HfTe₂ (No. 164) by PBE -> electronic density of states near the Fermi level (within about 0.4 eV) 0.257 states/eV per atom
Hf₂TaC₃ (No. 71), neutral carbon-site vacancy (site 2 of 2), calculated in a cell of 30 atoms by r²SCAN -> electronic density of states near the Fermi level (within about 0.4 eV) 0.208 states/eV per atom
TaWO₄ (No. 65) by PBEsol -> electronic density of states near the Fermi level (within about 0.2 eV) 0.423 states/eV per atom
SnBiSbTe₄ (No. 160), sheet, 1 monolayer by LDA -> computed energy gap 0.69 eV
Si₂GeC (No. 6) by PBE -> mass density 3.719 g/cm³, avg. NN distance r_NN 2.015 angstrom, lattice parameter along the a axis 6.173 angstrom, b 3.507 angstrom, c-axis length 11.62 angstrom, interaxial angle β in the conventional cell 90.42 degrees
TiPtSe₃Te (No. 6), sheet, 1 monolayer by r2SCAN+rVV10 (remark: doubtful) -> E_vac − E_VBM 4.96 eV
W₂MoS₆ (No. 8), sheet, 2L by optB88-vdW (remark: doubtful) -> electron affinity (EA) 4.14 eV
rock-salt SrTe (Fm-3m), (110) surface, 18.7 Å film by r2SCAN+D4 -> E_vac − E_VBM 4.31 eV
ZrTiNb (No. 187) by LAK (remark: doubtful: it includes the strain energy of another functional's geometry) -> mixing energy relative to ZrTi₂ and ZrNb₂ in the P-6m2 structure 28.57 meV/atom
Li₂AuGa (No. 216), (110) facet, film thickness 4.4 Å by r2SCAN+SOC (remark: doubtful: it includes the strain energy of another functional's geometry) -> surface formation energy 0.75 J/m2
NiCu4Al5 (Cm) by PBEsol (remark: doubtful: it includes the strain energy of another functional's geometry) -> enthalpy of formation -0.32 eV atom⁻¹
Ga₂AlAsN₂ (No. 6) by PBEsol (remark: doubtful: the cells may differ in a second way, such as a distortion that only some of them made, so their differences needn't come from the stated change) -> electronic density of states near the Fermi level (within about 0.4 eV) 0.104 states/eV per atom
TaVO5 (P21/m), (010) surface, 9.3 Å film by LDA -> computed energy gap 1.04 eV
CdGeN₂ (No. 156), (11-20) facet, film thickness 6.6 Å by PBEsol -> electron affinity (EA) 4.95 eV
Ga₅AlAs₆ (No. 146), neutral aluminum on the arsenic site (site 4 of 4), relative to the pure elements, supercell of 24 atoms by PET-OMat-S+D3(BJ) (machine-learned potential) -> formation energy 2.65 eV
Mg₃Au (No. 194), (0001) facet, film thickness 17.0 Å by PBE+D3(BJ) -> work function 3.30 eV
zinc-blende AlP (F-43m) by CHGNet 0.3.0 (machine-learned potential) -> V/N 20.9 Å³ per atom
GaAl₂P₃ (No. 44), arsenic-on-phosphorus substitution (next to 2 Al and 2 Ga), substitution level 1/15 by PET-OMAD-S (machine-learned potential) -> substitutional energy 0.25 eV
Cu₃Al₂, (001) film, ~8 Å slab cut parallel to {210} of the cubic parent structure, with In occupying the outermost Al sites by PBEsol -> work function 4.26 eV
rutile VO₂ (No. 136), (001) facet, film thickness 5.7 Å by rev-vdW-DF2 -> work function 5.12 eV; vs expt.: VO2 (P21/c): work function = 4.81 eV
MgZnO₂ (No. 156), (11-20) facet, film thickness 9.8 Å by optB86b-vdW -> electron affinity (EA) 3.78 eV
BAl₂P₂As (No. 44), (100) facet, film thickness 9.2 Å by PBE+D3(BJ) -> computed energy gap 0.91 eV
InBP₂, (11-20) film, approximately 7 Å thick, indexed in the ordered unit cell, with As on the outermost P sites by PBE -> computed smallest direct gap 0.878 eV
HfSSe (No. 11), neutral selenium-site vacancy, relative to the pure elements, supercell of 24 atoms by PET-OMat-S+D3(BJ) (machine-learned potential) -> formation energy 3.11 eV
CoCu2 (I4/mmm), (110) surface, 6.9 Å film by PBEsol -> magnetic moment per atom 0.57 Bohr magnetons per atom
TaReS₄ (No. 6) by r2SCAN+rVV10 -> m_h* (harmonic average over directions) 0.728 m0
WSSe (R3m), sheet, 3 layers by PBE -> computed energy gap 0.45 eV; vs expt.: WSSe (R3m): optical gap = 1.84 eV (film, 1 layer, photoluminescence band centre)
BaSrRhO₄ (No. 107) by r2SCAN+rVV10 -> electronic density of states near the Fermi level (within about 0.4 eV) 0.382 states/eV per atom, DOS spin polarization near E_F -57.78 %, maximum spin magnetic moment on a single atom 0.631 μ_B
CsRb3H4 (Pm-3m) by PBEsol -> lattice parameter along the a axis 6.027 angstrom
B1 ZrN, (110) facet, film thickness 8.1 Å by PBEsol -> surface formation energy 2.95 J/m2
rutile TiO2 (P42/mnm), (001) surface, 7.4 Å film by vdW-DF -> E_vac − E_VBM 5.54 eV; vs expt.: ionisation energy = 7.36 eV (single crystal, (001) face, photoelectron spectroscopy)
nevskite (BiSe), lead-on-bismuth substitution (site 2 of 3), substitution level 1/18 by LDA (remark: doubtful) -> net spin magnetization integrated over the cell 0.001 μ_B, maximum spin magnetic moment on a single atom 0.000 μ_B